Computed values

We ran SevenNet-0 (machine-learned potential) on La5Sn3 (P63/mcm) and found that its volume is 34.5 Å³/atom. We ran LDA on 2H-AlP (biaxial ε_∥ = -2.25%, (0001) plane) (remark: doubtful) and found that its electron effective mass is 0.33 m_e. When monoclinic ScBiSe3 (P2_1/m) is calculated with r²SCAN, the formation energy is -1.18 eV/atom. When W3Ru2Ni (P4/mmm) is calculated with HSE06, the formation energy is 0.15 eV/atom. When monoclinic Ir7Al3 (C2/m) is calculated with LDA (remark: doubtful: it includes the strain energy of another functional's geometry), the formation energy is -0.49 eV/atom. We ran PET-OMAD-S (machine-learned potential) on NiAs-type TiTe (P63/mmc) and found that its volume is 20.5 Å³/atom. When it is measured, the volume is 20.34 Å³/atom (diffraction). We ran PBEsol on monoclinic Ti4PAsSb2 (P2/m) and found that its volume is 18.3 Å³/atom. We ran PBEsol on trigonal Hg3Be5S7Se (P3m1) (biaxial ε_∥ = +1.6%, (10-10) plane) and found that its theoretical band gap is 0.17 eV. When NbMoN2 (P-3m1) is calculated with PBEsol, the volume is 10.2 Å³/atom. When rhombohedral Mg4Pd3Cd (R-3m) is calculated with PET-MAD-S 1.6 (machine-learned potential), the bulk modulus is 83 GPa. When cubic SrMg2La (Fm-3m) is calculated with PBEsol, the density is 3.527 g/cm³, the mean distance to the nearest neighbour is 3.478 Å, the lattice constant a is 8.032 Å and the mean distance from the Sr site to its 8 nearest neighbours is 3.478 Å. We ran PET-OMat-S (machine-learned potential) on Mn5Si2 (C2/m) and found that its bulk modulus is 188 GPa. When hexagonal IrPb (P6_3/mmc) is calculated with PBEsol, the formation energy is 0.27 eV/atom. We ran MACE-MPA-0 (machine-learned potential) on ZrV2CrC4 (R3m) (remark: without LO-TO splitting) and found that its highest zone-center phonon is 643 cm-1. We ran DD-r2SCANH on rhombohedral C3I3N3 (R-3c) (under 1.5 GPa) and found that its theoretical smallest direct gap is 4.372 eV. We ran PBEsol on rhombohedral Zr4CrN5 (R-3m) and found that its formation energy is -1.67 eV/atom. When monoclinic Ti2STe3 (Pm) is calculated with vdW-DF (remark: doubtful: it includes the strain energy of another functional's geometry), the formation energy is -0.88 eV/atom. When tetragonal Na2NiH4 (I4/mmm) is calculated with PBEsol, the lowest optical phonon at the zone centre (negative if imaginary) is 164.9 cm⁻¹. When hexagonal Zr3S (P6_322) is calculated with r²SCAN, the elastic constant C44 is 44.38 GPa, the Poisson's ratio (Hill average) is 0.347, the longitudinal speed of sound in a polycrystal is 5.390 km/s, the transverse speed of sound in a polycrystal is 2.611 km/s and the elastic Debye temperature is 312.8 K. When triclinic MgGaScSe2STe (P1) (with the lattice vectors of MgGaAlSe2STe) is calculated with r²SCAN, the hole mass (harmonic mean over directions) is 1.340 m_e. We ran r²SCAN on orthorhombic Ta5Nb5Mn2 (Pmm2) (Pmm2 ordering, 41% unlike pairs) and found that its theoretical band gap is 0.00 eV. When rhombohedral Ga2AsPO6 (R3m) is calculated with MACE-MPA-0+D3(BJ) (machine-learned potential), the volume is 13.0 Å³/atom. When BaCeAuTe3 (Cmcm) is calculated with SevenNet-0 (machine-learned potential) (remark: without LO-TO splitting), the highest zone-center phonon is 123 cm-1. When MnFe4Pd2Ni (P4/mmm) (-1.2% uniaxial strain along [100]) is calculated with r²SCAN, the density of states within about 0.2 eV of the Fermi level is 0.622 states/eV per atom, the spin polarisation near the Fermi level is -56.85 %, the largest spin moment on one atom is 3.563 μB, the energy relative to the unstrained cell is 1.444 meV/atom and the uniaxial stress, positive in tension is -2.933 GPa.